Computed values

formula  space group  system  functional  remark  result  measured
Se  P3121  -  PBE+D3(BJ)  -  lattice constant a 4.058 Å; unit-cell parameter c 5.132 Å  a = 4.364, c = 4.959 Å (gray, hexagonal)
orthorhombic Ba2ZnN2  Immm, no. 71  C-on-N substitution, under -1% of biaxial strain in the (100) plane, 10% C  PBEsol  -  lattice constant a 4.082 Å; lattice parameter b 4.176 Å; unit-cell parameter c 12.69 Å; average nearest-neighbor distance at the doped site 1.843 Å; volume change per atom 0.099 %  -
chalcopyrite copper gallium selenide  -  -  PBEsol  -  lattice constant a 5.590 Å; unit-cell parameter c 11.12 Å; mass density 5.568 g/cc; mean nearest-neighbour (NN) spacing 2.402 Å; minimum atomic pair distance r_min 2.388 Å  a = 5.618 Å, density = 5.56 g/cm³ (chalcopyrite)
SnGe  Imm2  -  PBE  -  lattice constant a 4.391 Å; lattice parameter b 14.37 Å; unit-cell parameter c 7.601 Å; mass density 5.301 g/cc; mean nearest-neighbour (NN) spacing 2.606 Å; average bond length from Ge to its 4 closest atoms 2.638 Å  -
trigonal ordered Ge0.5SiSn0.5C  P3m1, no. 156  -  PBEsol  -  lattice constant a 3.488 Å; unit-cell parameter c 8.743 Å; mass density 4.894 g/cc; mean nearest-neighbour (NN) spacing 1.992 Å; minimum atomic pair distance r_min 1.861 Å  -
tetragonal Mg2SO  P4/mmm, no. 123  N-on-S substitution, under +0.5% of biaxial strain in the (001) plane, 1 in 8  PBEsol  -  lattice constant a 3.418 Å; unit-cell parameter c 4.660 Å; ⟨d⟩ from the doped site to its 6 NNs 2.165 Å; volume change per atom -1.768 %  -
monoclinic molybdenum(IV) telluride  -  -  PBE+D3(BJ)  -  lattice constant a 6.331 Å; lattice parameter b 3.464 Å; unit-cell parameter c 13.18 Å; mass density 8.088 g/cc; mean nearest-neighbour (NN) spacing 2.722 Å; β (conventional cell) 93.81 deg  a = 6.328, b = 3.475, c = 13.861 Å (1T' monoclinic, single crystal, synchrotron XRD, on the paper's own axes), density = 7.67 g/cm³ (β, monoclinic)
ferruccite (sodium fluoborate)  -  -  r²SCAN  doubtful  lattice constant a 6.732 Å; lattice parameter b 6.051 Å; unit-cell parameter c 6.727 Å  a = 6.842, b = 6.272, c = 6.795 Å (293 K, synchrotron powder XRD, on the paper's own axes)
trigonal GeSi3C3Sn  P3m1, no. 156  N-on-C substitution (next to 4 Si), 16.7% N  r²SCAN  -  lattice constant a 3.410 Å; unit-cell parameter c 11.25 Å; ⟨d⟩ from the doped site to its 4 NNs 1.958 Å; volume change per atom 0.493 %  -
hexagonal CsHgSb  P63/mmc, no. 194  Sn-on-Sb substitution, 12.5% Sn  r²SCAN  -  lattice constant a 4.920 Å; unit-cell parameter c 11.70 Å; ⟨d⟩ from the doped site to its 3 NNs 2.830 Å; volume change per atom 0.104 %  -
monoclinic ZrTi2N3  C2/m, no. 12  -  r²SCAN  -  lattice constant a 13.51 Å; lattice parameter b 3.090 Å; unit-cell parameter c 6.180 Å; mass density 6.061 g/cc; mean nearest-neighbour (NN) spacing 2.132 Å; β (conventional cell) 103.4 deg  -
GeSb2SeTe3  -  P-on-Te substitution (next to 3 Ge and 3 Sb) in a sheet, 1 in 12  PBEsol  -  lattice constant a 4.097 Å; thickness t measured between outermost atomic centres 10.66 Å; ⟨d⟩ from the doped site to its 6 NNs 2.928 Å; per-atom area change ΔA/A_0 -2.054 %  -
orthorhombic ordered In0.5Ga0.5P0.5As0.5  Pmm2, no. 25  S-on-P substitution, 1 in 8  PBEsol  -  lattice constant a 4.096 Å; lattice parameter b 4.079 Å; unit-cell parameter c 5.789 Å; ⟨d⟩ from the doped site to its 4 NNs 2.556 Å; volume change per atom 1.037 %  -
tetragonal BaSc4Si3  P4/mmm, no. 123  -  PBE  -  lattice constant a 4.600 Å; unit-cell parameter c 9.013 Å  -
W4S7Te  P3m1  -  PBE+D3(BJ)  -  lattice constant a 3.193 Å; unit-cell parameter c 24.66 Å  -
M'-yttrium orthotantalate  P2/c, no. 13  -  PBE  -  lattice constant a 5.145 Å; lattice parameter b 5.536 Å; unit-cell parameter c 5.333 Å; mass density 7.347 g/cc; mean nearest-neighbour (NN) spacing 1.987 Å; β (conventional cell) 96.45 deg  a = 5.295, b = 5.46, c = 5.108 Å (M' monoclinic, 300 K, P2/a setting, powder XRD, on the paper's own axes); YTaO4 (M' monoclinic, P2/c): density = 7.55 g/cm³ (lightly doped phosphor)
monoclinic ordered SnS1.25Se0.75  Cm, no. 8  -  PBEsol  -  lattice constant a 12.76 Å; lattice parameter b 7.550 Å; unit-cell parameter c 7.373 Å; mass density 4.954 g/cc; mean nearest-neighbour (NN) spacing 2.608 Å; β (conventional cell) 124.6 deg  -
zinc-blende SnC  F-43m  -  PBE  -  lattice constant a 5.087 Å  -
trigonal ordered MoSe1.5Te0.5  P-3m1, no. 164  -  PBE+D3(BJ)  -  lattice constant a 3.332 Å; unit-cell parameter c 25.96 Å  -
tetragonal WGeSi  I4mm, no. 107  Sb-on-Ge substitution, 1 in 9  PBE  -  lattice constant a 3.303 Å; unit-cell parameter c 8.167 Å; ⟨d⟩ from the doped site to its 10 NNs 2.761 Å; volume change per atom 2.049 %  -
trigonal B3PSb2  P3m1, no. 156  Sn-on-Sb substitution (site 1 of 2), under +1% of biaxial strain in the (0001) plane ({111} on the underlying cubic axes), 1 in 8  PBEsol  -  lattice constant a 3.580 Å; unit-cell parameter c 8.699 Å; ⟨d⟩ from the doped site to its 4 NNs 2.252 Å; volume change per atom 0.528 %  -
hexagonal MoNbTe4  P-6m2, no. 187  -  rVV10  -  lattice constant a 3.669 Å; unit-cell parameter c 14.04 Å  -
HgTe  F-43m  -  PBEsol  -  lattice constant a 6.526 Å  a = 6.46 Å (sphalerite, 298 K)
hexagonal SnMoSe4  P-6m2, no. 187  In-on-Sn substitution, 1 in 4  rev-vdW-DF2  -  lattice constant a 3.530 Å; unit-cell parameter c 12.70 Å; ⟨d⟩ from the doped site to its 6 NNs 2.718 Å; volume change per atom -0.358 %  -
CdHg4S5  Imm2  As substituting for S (next to 2 Cd and 2 Hg), 20% As  r²SCAN  -  lattice constant a 4.100 Å; lattice parameter b 21.11 Å; unit-cell parameter c 6.096 Å; ⟨d⟩ from the doped site to its 4 NNs 2.599 Å; volume change per atom 1.384 %  -
w-BN  P63mc  -  LDA  -  lattice constant a 2.527 Å; unit-cell parameter c 4.181 Å  a = 2.553, c = 4.228 Å (wurtzite, XRD)
orthorhombic Ir2NbVO8  Pmmm, no. 47  -  PBEsol  -  lattice constant a 3.069 Å; lattice parameter b 6.437 Å; unit-cell parameter c 6.478 Å  -
orthorhombic ordered Mg0.5CdZn0.5SO  Amm2, no. 38  -  PBE  -  lattice constant a 3.811 Å; lattice parameter b 8.785 Å; unit-cell parameter c 9.359 Å; mass density 4.352 g/cc; mean nearest-neighbour (NN) spacing 2.145 Å; minimum atomic pair distance r_min 1.978 Å  -
rhombohedral ordered In0.4Al0.6As0.2Sb0.8  R3m, no. 160  -  PBE  -  lattice constant a 4.450 Å; unit-cell parameter c 54.68 Å; mass density 4.636 g/cc; mean nearest-neighbour (NN) spacing 2.695 Å; minimum atomic pair distance r_min 2.649 Å  -
orthorhombic TaWO4  Cmmm, no. 65  N-on-O substitution (next to 1 Ta and 2 W), 25% N  LDA  doubtful: the cell's symmetry or starting geometry may have kept it from a lower structure  lattice constant a 6.867 Å; lattice parameter b 6.861 Å; unit-cell parameter c 2.876 Å; ⟨d⟩ from the doped site to its 3 NNs 1.982 Å; volume change per atom 1.081 %  -
tetragonal TiVFe2  P4/mmm, no. 123  under +1% of biaxial strain in the (001) plane  PBEsol  -  lattice constant a 2.893 Å; unit-cell parameter c 5.736 Å  -
rhombohedral ordered Mg0.25Zn0.75S0.75Se0.25  R3m, no. 160  In-on-Zn substitution (next to 4 S), 1 in 12  PBEsol  -  lattice constant a 3.933 Å; unit-cell parameter c 38.39 Å; ⟨d⟩ from the doped site to its 4 NNs 2.579 Å; volume change per atom 2.853 %  -